Calculated properties

AlCo (space group Pm-3m, no. 221), in the RuAl lattice by DFT (LDA) => bulk modulus 93 GPa; vs measured: unstrained AlCo (Pm-3m): bulk modulus 162 GPa
Hg7S4Se3 (space group R3m, no. 160) by Stillinger-Weber (force field) => bulk modulus 61 GPa